Simulation summary

| Compound | Space group | Case | Method | Remark | Result | measured |
|---|---|---|---|---|---|---|
| Ba paired with O in Ga<sub>32</sub>In<sub>4</sub>N<sub>36</sub> | - | - | VASP (HSE06 on PBE+U geometries) | - | defect energy level relative to the valence band maximum 0.7691 eV; optical emission energy E<sub>em</sub> 1.57 eV; coefficient of radiative electron capture 0.679 10⁻¹³ cm³/s | - |
| Ag–ZnSe–Ge(110) junction with 3 atomic planes of ZnSe | - | - | Our DFT code (LDA) | - | Schottky barrier to the conduction band 0.831 eV; interfacial work of separation 1.22 J m-2; pinning parameter S 0.19 | - |
| rhombohedral Cd<sub>2</sub>GeI<sub>6</sub> | #166 | - | optB86b-vdW | - | cell volume per atom 36 A^3/atom | - |
| orthorhombic SmIrSb | #62 | - | DFT-r2SCAN | 4f moments left out | magnetization M 0.0 Bohr magnetons per atom | - |
| tetragonal Fe2 Si2 Tb1 | I4/mmm | - | DFT-PBEsol | 4f moments left out | magnetization M 0.0 Bohr magnetons per atom | - |
| SmAlO3 | Imma | - | DFT-r2SCAN | - | density 7.20 g/cm^3; energy relative to competing phases -37 meV atom⁻¹ | SmAlO3 (perovskite, Pnma): density = 7.161 g/cm³ (from unit-cell volume) |
| Pt2Zn | I4/mmm | (103) surface | DFT-PBE | - | vacuum work function 5.2 eV | - |
| orthorhombic LaNi<sub>4</sub>In | #65 | - | DFT-r2SCAN | - | cell volume per atom 16 A^3/atom | - |
| C solute in (001)-oriented Si (+2.3% strain) in contact with Bi at Δμ = −0.48 eV | - | - | Our DFT code (r²SCAN) | - | excess surface free energy per unit area 0.927 J m-2; threshold chemical potential for clearing -1.06 eV; average surface stress -0.663 N/m; distance to the nearest phase boundary 0.39 eV; ΔE<sub>seg</sub> -0.0222 eV | - |
| 1.6 µm layer of doped (1 × 10¹⁵/cm³) AlGa<sub>3</sub>As<sub>2</sub>P<sub>2</sub> | - | - | DFT-PBEsol | - | formation enthalpy from the binaries 17.3 meV atom⁻¹ | - |
| monoclinic CrVO<sub>5</sub> | #5 | - | r²SCAN+U | - | cell volume per atom 13 A^3/atom | - |
| monoclinic LaAgC | #12 | - | r²SCAN+rVV10 | - | theoretical bandgap energy 0.0 eV | - |
| InAs with 47% GaAs, doped with 10^19.3 cm⁻³ Zn, grown at 600 °C with anion share 0.85 and 10^−1 bar of hydrogen, annealed at 400 °C | - | - | HSE (33% exact exchange) defect energies with PBEsol corrections in mass action | - | log₁₀ of the hole density in cm⁻³ 19.30; log10(compensating charge concentration [cm^-3]) 16.85 | - |
| cubic thorium monotelluride | #225 | (100) surface plane | DFT-r2SCAN | - | vacuum work function 2.9 eV | - |
| orthorhombic ordered ZnHf<sub>0.5</sub>Ti<sub>0.5</sub>N<sub>2</sub> | #31 | - | HSE06+D3 | - | theoretical bandgap energy 2.5 eV | - |
| Pb2MgTeO6 | Fm-3m | - | r²SCAN+rVV10 | - | conduction-band effective mass 0.50 m₀ | - |
| orthorhombic K<sub>2</sub>PtAs<sub>2</sub> | #63 | - | r²SCAN+rVV10 | - | cell volume per atom 27 A^3/atom | - |
| trigonal trinickel tetrasulfide | #164 | (0001) surface plane, spin polarization neglected | DFT-PBE | - | surface formation energy 0.0 J m-2 | - |
| rhombohedral Sc<sub>2</sub>PI<sub>2</sub> | #166 | - | vdW-DF3-opt2 | - | magnetization M 0.0 Bohr magnetons per atom | - |
| Pb | Fm-3m | - | DFT-PBE | - | cell volume per atom 32 A^3/atom | volume = 30.33 Å³/atom (diffraction) |
| monoclinic ordered Ta<sub>0.5</sub>Nb<sub>0.5</sub>VO<sub>5</sub> | #14 | - | r²SCAN+rVV10 | - | density 4.01 g/cm^3; energy relative to competing phases 8 meV atom⁻¹; E<sub>coh</sub> per atom 6.60 eV atom⁻¹ | - |
| 875 °C-grown GaAs + 25% AlAs alloy (anion share 0.5, Cd dopant at 10^16.1 atoms/cm³) | - | - | VASP (PBEsol with hybrid band edges) | in holes, at the solubility limit | log10 of the doping limit in cm⁻³ 18.45 | - |
| monoclinic strontium chromate | #14 | - | r²SCAN+rVV10 | - | cell volume per atom 14 A^3/atom | volume = 14.26 Å³/atom (diffraction) |
| monoclinic Cs<sub>2</sub>CuHS<sub>2</sub> | #11 | - | DFT-r2SCAN | - | theoretical E<sub>g</sub>^dir 1.89 eV | - |
| orthorhombic ErCoGa<sub>2</sub> | #63 | - | DFT-r2SCAN | - | enthalpy of formation -0.5 eV atom⁻¹ | - |
| cubic Zr<sub>3</sub>Hg | #221 | - | DFT-r2SCAN | - | enthalpy of formation -0.2 eV atom⁻¹ | - |
| orthorhombic PtIrBrCl<sub>7</sub> | #21 | (111) surface plane | r²SCAN+rVV10 | may be polar | surface formation energy 0.3 J m-2 | - |
| W2CO2 | R-3m | (0001) surface | DFT-r2SCAN | - | vacuum work function 7.1 eV | - |
| hexagonal SrZnSi | #194 | (0001) surface plane | RPBE | - | hydrogen adsorption energy calculated with the RPBE functional -0.43 eV | - |
| GaInP2 on GaAs at +0.9% strain, cation first | - | - | VASP (LAK) | positive if it keeps its carrier in the second material | valence band offset 0.386 eV; conduction band edge discontinuity at the interface 0.212 eV | - |
| rhombohedral HfZnPN | #166 | - | DFT-r2SCAN | - | density 8.07 g/cm^3; energy relative to competing phases 40 meV atom⁻¹; E<sub>coh</sub> per atom 5.08 eV atom⁻¹ | - |
| Au3Pd/Pd(111) at −1% strain, 300 °C, 2 Pa | - | - | Our DFT code (PBE) | - | minimum exchange energy with the second layer 0.23 eV; activation energy of the reaction between O and H atoms 0.79 eV; base-10 logarithm of the cleaning time in seconds -1.51 | - |